DFT results

CuGe<sub>2</sub>P<sub>3</sub> (Imm2); DFT-HSE06; volume: 19.2 Å^3/atom
B2 VRu (Pm-3m); PET-OMat-S (machine-learned potential); volume: 13.6 Å^3/atom; vs experimental value: volume = 13.50 Å³/atom (diffraction)
FeAu<sub>5</sub>Ag<sub>2</sub> (I4/mmm); DFT-PBEsol; volume: 16.3 Å^3/atom
Ti<sub>5</sub>S<sub>4</sub>Se<sub>6</sub> (C2/m), ordering with C2/m symmetry, 23% of pairs unlike; rev-vdW-DF2; volume: 20.4 Å^3/atom
RuTiTaO<sub>6</sub> (P4<sub>2</sub>nm), biaxially strained by -1% in the (001) plane; DFT-PBEsol; volume: 10.8 Å^3/atom
Sr<sub>2</sub>Ag<sub>2</sub>CoO<sub>2</sub>Se<sub>2</sub> (I4/mmm); SevenNet-l3i5 (machine-learned potential); volume: 18.7 Å^3/atom
C<sub>18</sub>H<sub>10</sub>Cl<sub>2</sub>N<sub>2</sub>O<sub>4</sub> (P2<sub>1</sub>/c), at 2 gigapascals; HSE06+D3(BJ) (remark: doubtful: the cell isn't fully relaxed); volume: 9.2 Å^3/atom; vs experimental value: C18H10Cl2N2O4 (P21/c) at ambient pressure: volume = 10.73 Å³/atom (300 K, diffraction)
HgIn<sub>4</sub>As<sub>4</sub>Te (R3m); DFT-PBEsol; volume: 29.4 Å^3/atom
Fr<sub>2</sub>PtF<sub>5</sub> (P4/mmm); DFT-r2SCAN; volume: 23.4 Å^3/atom
Pt<sub>3</sub>Zn<sub>2</sub>Sn (P-3m1); DFT-r2SCAN; volume: 15.6 Å^3/atom
Ba<sub>2</sub>AlO<sub>4</sub> (I4/mmm); DFT-HSE06; volume: 14.6 Å^3/atom
PF<sub>4</sub> (P1); r²SCAN+D3(BJ); volume: 14.2 Å^3/atom
Cu3CS4 (I-42m), -0.5% uniaxial strain along [001]; DFT-PBEsol; volume: 14.9 Å^3/atom
Ba<sub>2</sub>SrHf<sub>3</sub>O<sub>9</sub> (P4/mmm), at 4.5 gigapascals; DFT-PBEsol; volume: 13.9 Å^3/atom
W3ZrS6Te2 (Imm2), -2% uniaxial strain along [001]; rVV10; volume: 21.4 Å^3/atom
Fr<sub>2</sub>PtF<sub>6</sub> (Fm-3m); DFT-PBEsol; volume: 21.2 Å^3/atom
K<sub>2</sub>CdCl<sub>4</sub> (C2/m); DFT (LDA); volume: 24.5 Å^3/atom
In2Ga2PSb3 (P3m1), at 2 GPa; PET-OMAD-S (machine-learned potential); volume: 28.2 Å^3/atom
Ni<sub>7</sub>Ga (I4/mmm); DFT-r2SCAN (remark: doubtful); volume: 10.8 Å^3/atom
CaB<sub>2</sub>O<sub>4</sub> (calcium metaborate) (I4/m); DFT-HSE06; volume: 9.9 Å^3/atom; vs experimental value: CaB2O4 (Pccn): volume = 10.35 Å³/atom (diffraction)
Sc4PtNi2Al (R-3m), -1.5% biaxial strain in the (0001) plane; PET-OMAD-S (machine-learned potential); volume: 16.5 Å^3/atom
Nb<sub>2</sub>IrAl<sub>5</sub> (C2/m); DFT-r2SCAN; volume: 15.8 Å^3/atom
Ir<sub>2</sub>Ni (P-3m1), biaxially strained by -1.5% in the (11-20) plane; MACE-MPA-0 (machine-learned potential); volume: 13.2 Å^3/atom
Ti<sub>2</sub>SnPtS<sub>8</sub> (P2/m), biaxially strained by -0.5% in the (001) plane; GFN1-xTB (tight binding) (remark: doubtful: it relaxed to a cell whose proportions differ from the given one's by over 8%); volume: 16.5 Å^3/atom
CoPt3Ni4 (P4/mmm); DFT-PBEsol; volume: 12.3 Å^3/atom
Ga5Al3As8 (R3m), -0.5% uniaxial strain along [11-20]; PET-MAD-S 1.6 (machine-learned potential); volume: 22.8 Å^3/atom
body-centered cubic potassium; MACE-MPA-0 (machine-learned potential); volume: 74.8 Å^3/atom; vs experimental value: volume = 75.62 Å³/atom (diffraction)
Ba2AuAg3Ge4 (P-4m2); DFT-r2SCAN; volume: 23.0 Å^3/atom
C<sub>10</sub>H<sub>2</sub>I<sub>2</sub>O<sub>2</sub>S<sub>2</sub> (P2<sub>1</sub>/c), at 4.5 gigapascals; r²SCAN+D3(BJ); volume: 13.3 Å^3/atom; vs experimental value: C10H2I2O2S2 (P21/c) at ambient pressure: volume = 16.37 Å³/atom (93 K, diffraction)
MnIrO4 (Pmc21); rVV10; volume: 11.4 Å^3/atom
FeRh<sub>2</sub>Pt<sub>3</sub> (P3m1); DFT-PBEsol; volume: 14.0 Å^3/atom
Sn6PdSe2 (P-62m); HSEsol; volume: 24.4 Å^3/atom